First-principles data

Experimentally, CuAlSiSe4 (tetragonal) has a density of 4.23 g/cm³. PBE gives CuAlSiSe<sub>4</sub> [Ama2] a crystallographic density D<sub>x</sub> of 4.294 g/cm^3, a mean nearest-neighbour (NN) spacing of 2.334 Å, an a of 7.939 Å, a unit-cell edge length b of 7.775 Å and a unit-cell parameter c of 10.89 Å.
PBEsol gives SiC [P3m1] (+2.4% biaxial strain in the (10-10) plane) a ΔE vs. the undeformed cell of 19.14 meV per atom and an average in-plane stress (tensile positive) of 12.14 GPa.
Measurements on unstrained BN (P63/mmc) find a volume of 9.04 Å³/atom (diffraction). rev-vdW-DF2 gives h-boron nitride (under biaxial strain of -1.5% in the (0001) plane) a volume of 8.6 Å3/atom.
LDA predicts that Ge<sub>2</sub>SSe<sub>3</sub> [P3m1] has an E<sub>form</sub> of -0.19 eV/atom.
r²SCAN predicts that Si<sub>3</sub>C<sub>2</sub>Ge [P3m1] has a near-Fermi-level density of states (DOS, window half-width ≈ 0.2 eV) of 0.188 states/eV per atom.
PBE+D3(BJ) gives MoPI [P-6m2] (at 3 GPa) a near-Fermi-level density of states (DOS, window half-width ≈ 0.2 eV) of 0.625 states/eV per atom.
HSE06@PBE gives Ga3AsP2O12 [C2] (+0.8% biaxial strain in the (001) plane) a calculated E<sub>g</sub> of 5.81 eV.
PBE gives HfVB2 [Pmn21] (on the lattice of HfTiB2) a near-Fermi-level density of states (DOS, window half-width ≈ 0.2 eV) of 0.434 states/eV per atom.
LDA predicts that Cu<sub>2</sub>TaN<sub>2</sub>Br [P-6m2] has a volume of 12.5 Å3/atom.
PBE+U predicts that Mn<sub>3</sub>CoF<sub>8</sub> [P-4] has an a of 5.244 Å and a unit-cell parameter c of 5.244 Å.
PET-MAD-S 1.6+D3(BJ) (machine-learned potential) gives BaCaTi<sub>2</sub>O<sub>6</sub> [P4/mmm] a volume of 11.9 Å3/atom.
PBEsol gives W<sub>2</sub>Si<sub>3</sub>C<sub>5</sub> [R3m] (uniaxially strained by -1% along [0001]) an a of 3.105 Å, a unit-cell parameter c of 40.23 Å, a crystallographic density D<sub>x</sub> of 7.594 g/cm^3, a mean nearest-neighbour (NN) spacing of 1.921 Å, a distance from carbon to the closest atom in its first coordination shell of 1.885 Å and a longest C–neighbour distance in the first coordination sphere of 2.088 Å.